Calculated properties

1. RbBrF2 in P63/mmc, under +1.5% shear between [0001] and [1-100]: GGA-PBEsol computed band gap E_g 2.8 eV
2. PtLaZn in P4/nmm: HSE computed band gap E_g 0.0 eV
3. BeHg2Zn2S5 in R3m: HSE computed band gap E_g 1.7 eV
4. hcp Cd in P63/mmc, under 1.5 GPa: SOGGA computed band gap E_g 0.0 eV [measured: Cd (P63/mmc) at ambient pressure: band gap = 0 eV (a metal, no gap)]
5. SnGe2Si5 in Pmm2, (100)-plane biaxial strain: -3.6%, cell clamped out of plane: HSE computed band gap E_g 0.3 eV
6. IrPt2Al2 in P-3m1, at 10 GPa: HSE computed band gap E_g 0.0 eV
7. InAlS3 in R3c, -4.5% uniaxial strain along [0001]: DSH computed band gap E_g 2.9 eV
8. HgSnS2 in P3m1, uniaxial [11-20] strain of +1%: r²SCAN (remark: doubtful: it relaxed to a cell whose proportions differ from the given one's by over 8%) computed band gap E_g 0.3 eV
9. Ag2CsCl3 in Immm: SCAN0 computed band gap E_g 4.0 eV
10. HfSe2 in R-3m: r²SCAN computed band gap E_g 0.7 eV [measured: HfSe2 (1T octahedral layered, P-3m1): band gap = 1.13 eV]
11. Nb4Cu in Fmmm, on the lattice of Nb4Au: HSE computed band gap E_g 0.0 eV
12. pyrochlore Sc2Si2O7 in Fd-3m, at 2 GPa: DD-r²SCANH computed band gap E_g 6.8 eV
13. ZnHgMg2S4 in R3m: DD-PBE0 computed band gap E_g 2.4 eV
14. 2H-WSe2 in P63/mmc, -1.5% uniaxial strain along [11-20]: HSEsol computed band gap E_g 1.4 eV [measured: unstrained WSe2 (P63/mmc): band gap = 1.2 eV (indirect)]
15. Mg2Sc2Cu in I4/mmm, -1.5% uniaxial strain along [100]: HSE computed band gap E_g 0.0 eV
16. MgCd2Hg2Se5 in I-4m2, -3.6% uniaxial strain along [110]: HSE computed band gap E_g 0.8 eV
17. NbW2Ta in C2/m, keeping the TaW2Mo lattice: HISS computed band gap E_g 0.0 eV
18. TiBaP2 in R-3m: HSE computed band gap E_g 0.0 eV
19. Mg2C3 in C2/m, biaxially strained by +1.5% in the (100) plane: HSE computed band gap E_g 2.0 eV
20. Al5InAs3Sb3 in P3m1, biaxially strained by -1% in the (11-20) plane: sX-LDA computed band gap E_g 0.6 eV
21. Ir2MoSi2 in P-3m1: DFT-LDA computed band gap E_g 0.0 eV
22. Al3InN3P in Pm: SCAN computed band gap E_g 0.2 eV
23. Hf4InN4 in I4/m: GGA-PBEsol computed band gap E_g 0.0 eV
24. AgSrO2 in P4/mmm: HISS computed band gap E_g 0.0 eV